Simulation summary

tetragonal silver gallium sulfide by rVV10 => volume per atom 22.4 Å³/atom; vs expt.: volume 21.30 Å³/atom (diffraction)
hexagonal Co3 V1 (space group P6₃/mmc) by vdW-DF2 => volume per atom 11.5 Å³/atom; vs expt.: Co3 V1 (P6/mmm): volume 11.21 Å³/atom (diffraction)
vacancy-ordered double perovskite cesium tellurium iodide by r2SCAN0 => volume per atom 46.3 Å³/atom
NiTa2O6 (space group P42/mnm) by PBEsol => volume per atom 11.2 Å³/atom; vs expt.: volume 11.33 Å³/atom (diffraction)
bertrandite (Be₄Si₂O₇(OH)₂) by revPBE => volume per atom 9.5 Å³/atom; vs expt.: volume 8.94 Å³/atom (diffraction)
cubic spinel germanium nitride by LDA => volume per atom 9.7 Å³/atom
zircon-type ytterbium orthovanadate by rVV10 => volume per atom 13.3 Å³/atom; vs expt.: volume 12.87 Å³/atom (diffraction)
half-Heusler TiNiSn (space group F-43m) by rVV10 => volume per atom 17.8 Å³/atom; vs expt.: volume 17.47 Å³/atom (diffraction)
LuCo3 (space group R-3m) by r2SCAN => volume per atom 14.1 Å³/atom
orthorhombic copper germanate by PBEsol => volume per atom 12.3 Å³/atom; vs expt.: volume 11.98 Å³/atom (diffraction)
monoclinic Ge1 In2 Na2 S6 (space group Cc) by r2SCAN+rVV10 => volume per atom 25.0 Å³/atom; vs expt.: volume 25.07 Å³/atom (293 K, diffraction)
L12 Cu3Au (space group Pm-3m) by HSE06+D3 => volume per atom 12.6 Å³/atom; vs expt.: volume 13.08 Å³/atom (diffraction)
monoclinic In1 Rb1 S2 (space group C2/c) by r2SCAN => volume per atom 30.3 Å³/atom; vs expt.: volume 29.33 Å³/atom (diffraction)
cesium silver bismuth chloride double perovskite by r2SCANh => volume per atom 31.6 Å³/atom; vs expt.: volume 31.43 Å³/atom (293 K, diffraction)
CePt (space group Cmcm) by vdW-DF-cx => volume per atom 22.7 Å³/atom; vs expt.: volume 23.78 Å³/atom (diffraction)
tetragonal Ba1 Nd2 O5 Zn1 (space group I4/mcm) by r2SCAN+D4 => volume per atom 14.6 Å³/atom; vs expt.: volume 14.72 Å³/atom (diffraction)
2H-tin disulfide (space group P3̄m1) by PBE => volume per atom 27.6 Å³/atom
B2 thallium chloride by PBE0 => volume per atom 29.1 Å³/atom; vs expt.: volume 29.68 Å³/atom (diffraction)
rhombohedral perovskite cesium germanium iodide by RPBE (remark: it relaxed far from the starting structure) => volume per atom 60.7 Å³/atom; vs expt.: volume 42.79 Å³/atom (293 K, diffraction)
half-Heusler HfCoSb (space group F-43m) by LAK => volume per atom 19.0 Å³/atom
C15 NbCr2 (space group Fd-3m) by BEEF-vdW => volume per atom 14.0 Å³/atom; vs expt.: volume 14.13 Å³/atom (diffraction)
tetragonal As2 Na2 O1 Ti2 (space group I4/mmm) by optB88-vdW => volume per atom 17.9 Å³/atom
Rb (space group Im-3m) by r2SCAN+rVV10 => volume per atom 91.8 Å³/atom; vs expt.: volume 88.70 Å³/atom (90 K, diffraction)
triclinic Ag1 I3 O9 Pd1 (space group P1̄) by revPBE+D3 => volume per atom 15.6 Å³/atom; vs expt.: volume 15.61 Å³/atom (173 K, diffraction)
alpha-Cs3Sb2Cl9 (space group P321) by HSE06 => volume per atom 35.4 Å³/atom; vs expt.: volume 33.68 Å³/atom (diffraction)
cubic antimony trioxide (space group Fd3̄m) by PET-OMat (a learned potential that was trained on PBE), at its own relaxed structure and not DFT's => volume per atom 18.9 Å³/atom; vs expt.: volume 17.34 Å³/atom (diffraction)
cubic La3 Te4 (space group I4̄3d) by revPBE+D3 => volume per atom 30.6 Å³/atom; vs expt.: volume 31.88 Å³/atom (diffraction)
delta-yttrium sulfide by PBE => volume per atom 24.0 Å³/atom; vs expt.: volume 23.57 Å³/atom (293 K, diffraction)
portlandite (calcium hydroxide) by r2SCAN+rVV10 => volume per atom 10.5 Å³/atom; vs expt.: volume 10.84 Å³/atom (83 K, diffraction)
alpha-copper(I) azide by revPBE => volume per atom 32.9 Å³/atom
Na (space group Im-3m) by r2SCAN+rVV10 => volume per atom 37.3 Å³/atom; vs expt.: volume 39.49 Å³/atom (293 K, diffraction)
monoclinic gold(III) chloride (space group P2₁/c) by RPBE (remark: it relaxed far from the starting structure) => volume per atom 44.7 Å³/atom; vs expt.: volume 26.81 Å³/atom (diffraction)